First-principles data

According to r2SCAN+rVV10, C3H6CrN2O6 in P2_1/m (biaxially strained by -1.5% in the (001) plane) has a length of lattice vector a of 7.372 Å, a length of lattice vector b of 6.254 Å, a length of lattice vector c of 8.143 Å, a density ρ of 2.069 g/cc, an average nearest-neighbor distance ⟨dNN⟩ of 1.194 Å and a shortest bond length from Cr to its first coordination sphere of 1.561 Å. At the r2SCAN meta-GGA level, TaW4MoN6 in P-6m2 (biaxially strained by +1.5% in the (11-20) plane) shows a length of lattice vector a of 2.903 Å, a length of lattice vector c of 17.55 Å, a density ρ of 14.39 g/cc, an average nearest-neighbor distance ⟨dNN⟩ of 2.191 Å, a shortest bond length from Ta to its first coordination sphere of 2.227 Å and a longest Ta–X distance (X = first-shell neighbor) of 2.242 Å. At the DFT (PBEsol) level, CsCrTe2 in R3m (at 1 GPa) shows a length of lattice vector a of 4.089 Å, a length of lattice vector c of 25.11 Å, a density ρ of 6.032 g/cc, an average nearest-neighbor distance ⟨dNN⟩ of 2.962 Å, a shortest bond length from Te to its first coordination sphere of 2.732 Å and a longest Te–X distance (X = first-shell neighbor) of 2.741 Å. At the HSE06 hybrid DFT level, Li2O in Pnma (+0.75% axial strain in the [001] direction) shows a length of lattice vector a of 5.038 Å, a length of lattice vector b of 3.081 Å, a length of lattice vector c of 5.858 Å, a density ρ of 2.182 g/cc, an average nearest-neighbor distance ⟨dNN⟩ of 1.943 Å and a shortest bond length from O to its first coordination sphere of 1.942 Å. In the lab, unstrained Li2O (CaF2 type, Fm-3m) shows a density of 2.013 g/cm³. At the r2SCAN+D3(BJ) level, 6R-TaSe2 in R3m shows a length of lattice vector a of 3.466 Å, a length of lattice vector c of 37.86 Å, a density ρ of 8.570 g/cc, an average nearest-neighbor distance ⟨dNN⟩ of 2.589 Å, a shortest bond length from Ta to its first coordination sphere of 2.586 Å and a longest Ta–X distance (X = first-shell neighbor) of 2.595 Å. When it is measured, a = 3.456 Å (6R). When TaSe2 (α) is measured, the density is 8.6 g/cm³. At the DFT (PBEsol) level, MgZn5S3Te3 in P3m1 (+1.5% uniaxial strain along [11-20]) shows a length of lattice vector a of 4.084 Å, a length of lattice vector c of 19.88 Å, a density ρ of 4.753 g/cc, an average nearest-neighbor distance ⟨dNN⟩ of 2.453 Å, a shortest bond length from Zn to its first coordination sphere of 2.312 Å and a longest Zn–X distance (X = first-shell neighbor) of 2.636 Å. At the r2SCAN meta-GGA level, CaIn2Sb in P4/mmm (remark: doubtful: the k-mesh, or the interpolation on it, may be too coarse) shows a length of lattice vector a of 4.538 Å, a length of lattice vector c of 5.272 Å and an average nearest-neighbor distance ⟨dNN⟩ of 3.209 Å. According to r2SCAN meta-GGA, AuVS2 in R-3m (under an applied pressure of 10 GPa) has a length of lattice vector a of 3.101 Å, a length of lattice vector c of 22.50 Å, a density ρ of 8.296 g/cc, an average nearest-neighbor distance ⟨dNN⟩ of 2.301 Å, a shortest bond length from V to its first coordination sphere of 2.299 Å and a longest V–X distance (X = first-shell neighbor) of 2.299 Å. At the DFT (PBE) level, Ho4Fe5Si3 in P4mm shows a length of lattice vector a of 4.009 Å and a length of lattice vector c of 13.10 Å. At the DFT (PBEsol) level, CeRu2As2 in I4/mmm (biaxially strained by +1% in the (001) plane) shows a length of lattice vector a of 4.184 Å, a length of lattice vector c of 10.11 Å, a density ρ of 9.234 g/cc, an average nearest-neighbor distance ⟨dNN⟩ of 2.590 Å, a shortest bond length from Ru to its first coordination sphere of 2.430 Å and a longest Ru–X distance (X = first-shell neighbor) of 2.430 Å. In the lab, unstrained CeRu2As2 (I4/mmm) shows a = 4.17, c = 10.387 Å (300 K, powder XRD). According to r2SCAN meta-GGA, HfTaV2O6 in R3 has a length of lattice vector a of 5.171 Å, a length of lattice vector c of 14.69 Å, a density ρ of 8.161 g/cc, an average nearest-neighbor distance ⟨dNN⟩ of 2.046 Å, a shortest bond length from V to its first coordination sphere of 2.092 Å and a longest V–X distance (X = first-shell neighbor) of 2.139 Å. According to r2SCAN meta-GGA, In2PAs in P-3m1 (P-3m1 order with 12% unlike pairs) has a length of lattice vector a of 3.926 Å, a length of lattice vector c of 26.60 Å, a density ρ of 6.276 g/cc and an average nearest-neighbor distance ⟨dNN⟩ of 2.788 Å. At the r2SCAN meta-GGA level, VW4Ge3 in I4/mcm shows a length of lattice vector a of 9.825 Å, a length of lattice vector c of 4.891 Å, a density ρ of 14.13 g/cc, an average nearest-neighbor distance ⟨dNN⟩ of 2.549 Å, a shortest bond length from V to its first coordination sphere of 2.445 Å and a longest V–X distance (X = first-shell neighbor) of 2.572 Å. At the DFT (PBEsol) level, CrCo4 in I4/m (remark: doubtful) shows a length of lattice vector a of 5.466 Å, a length of lattice vector c of 3.434 Å, a density ρ of 9.314 g/cc and an average nearest-neighbor distance ⟨dNN⟩ of 2.434 Å. According to r2SCAN+D3(BJ), V2MoTe6 in C2/m (+1.5% axial strain in the [100] direction) has a length of lattice vector a of 17.43 Å, a length of lattice vector b of 3.548 Å, a length of lattice vector c of 7.962 Å, a density ρ of 7.046 g/cc, an average nearest-neighbor distance ⟨dNN⟩ of 2.623 Å and a shortest bond length from Te to its first coordination sphere of 2.542 Å. According to DFT (PBEsol), MnFeCo6Ga4 in I4/mmm has a length of lattice vector a of 4.029 Å, a length of lattice vector c of 16.79 Å, a density ρ of 9.060 g/cc and an average nearest-neighbor distance ⟨dNN⟩ of 2.445 Å.